First-principles data

formula  symmetry  case  functional  volume [A^3/atom]  experiment
westerveldite (iron arsenide)  -  under biaxial strain of +1.2% in the (010) plane  DFT-PBE  13.7  unstrained FeAs (Pnma): volume 13.81 Å³/atom (diffraction)
NbP  P-6m2  -  AM05  15.5  -
ε-tantalum mononitride  P-62m  -  DFT (LDA)  11.0  volume 11.34 Å³/atom (diffraction)
intermetallic Ag2CdTl  Pmm2  under uniaxial strain of -3% in the [100] direction  PET-MAD-S 1.6 (machine-learned potential)  20.4  -
wurtzite mercuric telluride  P63mc  -  PET-MAD-S 1.6 (machine-learned potential)  35.6  HgTe (F-43m): volume 34.01 Å³/atom (diffraction)
indium(III) arsenide (InAs)  -  under uniaxial strain of +2% in the [111] direction  DFT-PBE  30.2  unstrained InAs (F-43m): volume 27.79 Å³/atom (diffraction)
lanthanum oxytelluride (La2O2Te)  I4/mmm  -  DFT-r2SCAN  22.4  volume 22.26 Å³/atom (diffraction)
CuO  P42/mmc  -1.5% biaxial strain in the (001) plane  DFT-PBE  11.1  unstrained CuO (C2/c): volume 10.13 Å³/atom (diffraction)
calcium hafnium titanium oxide Ca3HfTiO7  I4mm  -  MACE-MPA-0 (machine-learned potential)  13.3  -
cubic CsSnI3  Pm-3m  -  vdW-DF  52.2  CsSnI3 (Pnma): volume 43.59 Å³/atom (300 K, diffraction)
magnesium manganese oxide Mg4MnO5  R-3m  under uniaxial strain of -1.6% in the [0001] direction  DFT-PBE  9.8  -
HfO4S4W3  Cmmm  -  DFT (LDA)  14.4  -
scandium indium nitride Sc5InN6  P2/m  under uniaxial strain of -1% in the [010] direction  PET-OMAD-S (machine-learned potential)  11.3  -
Ba3TiO5  I4/mcm  -  SevenNet-l3i5 (machine-learned potential)  18.4  -
B3 calcium sulphide  -  -  DFT-PBE  31.2  CaS (Fm-3m): volume 23.03 Å³/atom (diffraction)
Ta3NbRu4  I4/mmm  +2.4% uniaxial strain along [001]  DFT-PBE  16.2  -